HSE06 hybrid DFT run on (11-20) ordered CdS0.5Se0.5 surface (space group #156), 4.2 Å thick finished: EA = 3.38 eV
HSE06 hybrid DFT run on tetradymite-type Sb2SeTe2, nanosheet, 1L nanosheet finished: EA = 4.14 eV
DFT-LDA run on α-GeSe, nanosheet, thickness of 4 layers finished: EA = 4.04 eV; vs lab value: GeSe (Pnma): electron affinity = 4.27 eV (ionisation energy less the band gap)
HSE03 run on BAs (space group P63/mmc), sheet, 2 layers finished: EA = 4.68 eV
HSE06@PBE run on brucite (MgH2O2), nanosheet, thickness of 5 layers finished: EA = 0.84 eV
r2SCAN meta-GGA run on SiO2 (space group C2221), (110) surface, 13.1 Å film finished: EA = 4.51 eV; vs lab value: SiO2 (amorphous): electron affinity = 0.9 eV (298 K)
PBEsol+D3(BJ) run on (11-20) Hg2MgS3 surface (space group #156), 8.2 Å thick finished: EA = 4.60 eV
DFT (PBEsol) run on Si4SeS7, sheet finished: EA = 3.30 eV
rev-vdW-DF2 run on SnBiSbTe4 (space group R3m), sheet, 2 layers (remark: doubtful) finished: EA = 4.53 eV
DFT-LDA run on (0 1 0) YLaO3 surface (space group #11), 7.5 Å thick finished: EA = 1.61 eV
PBE+D3(BJ) run on SnGeSe4 (space group C2/m), sheet, 2 layers finished: EA = 5.57 eV
DFT (PBEsol) run on (1 1 0) Si surface, H-passivated thin film, t = 7.7 Å finished: EA = 3.63 eV
DFT-LDA run on ordered GaTe0.5Se0.5 (space group #160), nanosheet, thickness of 2 layers (remark: doubtful) finished: EA = 4.23 eV
PBE+D3(BJ) run on ordered Bi2S0.5Se0.5Te2 (space group #12), nanosheet, 1L nanosheet finished: EA = 4.44 eV
RPBE run on (0 1 0) AlGaInAs3 surface (space group #44), 10.4 Å thick finished: EA = 4.03 eV
DFT-LDA run on (1 0 0) ZnTl2GeSe4 surface (space group #121), 11.9 Å thick finished: EA = 5.22 eV